Computed values

[PBE] Cl4 Cr3 O4 V1, atomically thin sheet: mean 2D Young's modulus = 118.4 N/m, maximum atom-resolved spin moment = 2.443 μB, mixing energy relative to isostructural CrOCl and VOCl sheets = 4.865 meV per atom
[MEAM (force field)] L10 CoPt (space group P4/mmm): V/N = 13.5 Å^3/atom [experiment: volume 13.34 Å³/atom (diffraction)]
[PBEsol] gray As, substitutional Te, 1 in 32: lattice parameter a = 3.793 Å, c-axis length = 10.25 Å, average bond length at the dopant site (3 nearest neighbors) = 2.799 Å, volume change per atom = 1.635 %
[PET-OMat-S (machine-learned potential)] orthorhombic As1 Nb2 P1 (space group #44): formation energy from the elements = -0.82 eV atom⁻¹